When orthorhombic InGaAl2P4 (Amm2, orthorhombic) is calculated with HSE06@PBE, the theoretical VBM–CBM gap is 2.19 eV.

We ran PBE+D3(BJ) on WMoSe4 (P-6m2) (+2.4% biaxial strain in the (0001) plane) and found that its atomic volume is 20.6 A^3/atom.

When orthorhombic In3AsSb2 (Imm2, orthorhombic) is calculated with DFT (r2SCAN), the atomic volume is 32.9 A^3/atom.

We ran PET-MAD-S 1.6 (machine-learned potential) on CaZrSn2Si2 (Imm2) (remark: doubtful: it relaxed to a cell whose proportions differ from the given one's by over 8%) and found that its shear modulus (VRH average) is 13.58 GPa and its E_VRH is 37.97 GPa.

Experimentally, Rh (Fm-3m) has a volume of 13.75 Å³/atom (diffraction). When face-centered cubic Rh is calculated with MEAM (force field), the atomic volume is 13.7 A^3/atom.

We ran MACE-MPA-0 (machine-learned potential) on hexagonal CoPd3 (P63/mmc, hexagonal) (P = 4 GPa) and found that its atomic volume is 14.2 A^3/atom.

When CuPt-ordered InGaSb2 is calculated with MACE-MPA-0 (machine-learned potential), the relative total energy (P3m1 phase taken as zero) is -1.64 meV atom⁻¹.

When tetragonal MnHgTe2 (P-4m2, tetragonal) is calculated with MACE-MPA-0 (machine-learned potential) (remark: not the ground state), the incompressibility is 40 GPa.

Experiment gives SnS (Fm-3m) a volume of 24.39 Å³/atom (diffraction). When rocksalt SnS is calculated with DFT-PBEsol, the atomic volume is 23.7 A^3/atom.

When Al3PAs2 (Imm2) (+2% uniaxial strain along [010]) is calculated with DFT (r2SCAN) (remark: without LO-TO splitting), the ω_max(Γ) is 412 1/cm.

When InGe2SbTe5 (P3m1) is calculated with vdW-DF2 (remark: doubtful: it includes the strain energy of another functional's geometry), the formation energy is -0.03 eV per atom.

We ran MACE-MPA-0 (machine-learned potential) on CoAuGa2Al2 (R-3m) (remark: without LO-TO splitting) and found that its ω_max(Γ) is 287 1/cm.

When monoclinic Pb2OF2 (C2/m, monoclinic) (cell parameters taken from Sn2OF2) is calculated with r²SCAN+rVV10, the mean nearest-neighbour (NN) spacing is 2.203 Å and the Pb-site bond distance averaged over the first neighbor shell is 2.283 Å.

We ran DFT-PBEsol on orthorhombic Pb4Zr2Sb2O13 (Imm2, orthorhombic) (ε_[100] = -1.2%, uniaxial) and found that its conduction-band effective mass is 0.35 m₀.

We ran PET-OMat-S (machine-learned potential) on cubic RbO4Cl (F-43m, cubic) (remark: without LO-TO splitting) and found that its ω_max(Γ) is 1014 1/cm.

When Cd2MnSeTe2 (Imm2) (-3% biaxial strain in the (001) plane) is calculated with DFT-PBEsol, the cell parameter a is 4.322 Å, the unit-cell parameter b is 4.333 Å, the unit cell dimension c is 19.32 Å, the mass per unit volume is 5.636 g/cm3, the mean nearest-neighbour (NN) spacing is 2.655 Å and the shortest Mn–X distance (X in the first shell) is 2.516 Å.